Simulation summary

Ru4IrNiAl6 (space group P4mm), neutral Ru-on-Al antisite (site 2 of 6), 48-atom cell, from the pure elements by MACE-MPA-0 (machine-learned potential) -> E_f 3.32 eV
MgMoN2 (space group P63/mmc), Pd substituting for Mg, 1 in 8 by MACE-MPA-0+D3(BJ) (machine-learned potential) -> substitutional energy 4.45 eV
La-Co-Ga compound LaCo2Ga5 (space group Immm) by PET-OMat-S (machine-learned potential) -> Voigt–Reuss–Hill shear modulus 39.38 GPa, VRH-averaged elastic modulus E 102.3 GPa, ν_VRH 0.299, polycrystalline longitudinal elastic wave velocity vl 4.345 km s⁻¹, aggregate shear-wave velocity VS 2.327 km s⁻¹, Debye temperature from elastic wave velocities 299.3 K
Ni-Pt-Pd-Tl compound NiPt3Pd8Tl4 (space group I4/mmm) by DFT-r2SCAN -> calculated bandgap energy 0.00 eV
SnSi4Ge4C (space group P1) by GFN1-xTB (tight binding) -> mean atomic volume 20.7 Å³ per atom
Pb3CdSSe3 (space group P1), Cd-site Ga (Ga_Cd), 1/4 substitution by DFT-PBEsol -> substitutional energy 0.68 eV
NaRhS2 (sodium rhodium sulfide) (space group P-3m1), (10-10) slab, 9.3 Å thick layer by DFT-r2SCAN -> surface formation energy 0.84 J/m2
Au6In3Sb2 (gold indium antimonide) (space group P2_1/c) by DFT-r2SCAN -> a-axis lattice constant 6.626 Å, lattice constant b 7.630 Å, unit-cell edge length c 9.720 Å, mass density 11.96 g/cm^3, mean nearest-neighbour distance 2.753 Å, β (conventional cell) 90.14 deg
CdYCu (space group P-62m) by DFT-PBEsol -> B0 83 GPa
BaMg2P2O8(10-11) surface (space group P-3), 4.0 Å thick layer by DFT-PBEsol -> ionization potential (IP) 6.43 eV
La-Ag-Sn compound LaAg2Sn (space group P6_3/mmc), (11-20) slab, 11.9 Å thick layer by optB88-vdW -> electron work function 3.89 eV
Ba-In-Al-Ga compound Ba2In5Al2Ga (space group P-4m2) by TM -> calculated bandgap energy 0.00 eV
Ti-Cr-Ir compound Ti2CrIr (space group Fm-3m), Ir-site Rh (Rh_Ir), 1/8 substitution by DFT-PBEsol -> a-axis lattice constant 6.060 Å, avg. dopant–NN distance (8 neighbors) 2.624 Å, relative change in mean atomic volume -0.078 %
Ga4PAs3 (space group P-4m2), neutral P vacancy (V_P), 32-atom supercell, referenced to the pure elements by DFT-HSE06 (remark: doubtful: it includes the strain energy of another functional's geometry) -> E_f 3.59 eV
barium zirconium oxide (space group I4/mcm), Ba-site Na (Na_Ba), doped with 12.5% sodium by DFT-HSE06 (remark: doubtful) -> calculated widest band gap in the vicinity of the Fermi level 4.772 eV, calculated E_gap (HOMO-LUMO) 0.000 eV; vs measured: undoped BaZrO3 (Pm-3m): band gap = 5.1 eV (powder, UV-vis diffuse reflectance)
Ti4MoC4 (space group I4/m), (100) surface, 13.5 Å film by SG4 -> DOS within ~0.2 eV of EF 0.515 states/eV per atom
Mo4S5Se2Te (space group Pm), 2D slab, number of layers: 2 by HSE06+D3 -> mean nearest-neighbour distance 2.423 Å, separation of the outermost nuclei along the surface normal 10.24 Å, average interlayer distance d 6.585 Å
Ca2Cu2AsSb(11-20) surface (space group P-6m2), 6.4 Å thick layer by r2SCAN+rVV10 -> ionization potential (IP) 4.31 eV
Ca2VMnO7 (calcium vanadium manganese oxide) (space group Cm), neutral interstitial Ca (Ca_i), calculated in a cell of 33 atoms by r2SCAN+rVV10 -> total spin magnetic moment of the cell 8 Bohr magnetons, highest spin moment of any atom 2.357 Bohr magnetons
Hf2ZrSn2S10 (space group Cm) by rVV10 -> mean atomic volume 23.4 Å³ per atom
cadmium diarsenide(001) surface (space group P4_12_12), 15.4 Å thick layer by DFT-PBEsol -> ionization potential (IP) 4.65 eV
hcp metallic silver, Ni at a substitutional site (Ni_Ag), 1/36 substitution by HISS -> DOS within ~0.4 eV of EF 0.254 states/eV per atom
Pd3Ge4 (palladium germanide) (space group R-3m), (11-20) slab, 3.9 Å thick layer by DFT (LDA) -> electron work function 4.95 eV
CuGa2Te4 (copper gallium telluride) (space group P-42m) by DFT-r2SCAN -> a-axis lattice constant 5.755 Å, unit-cell edge length c 6.241 Å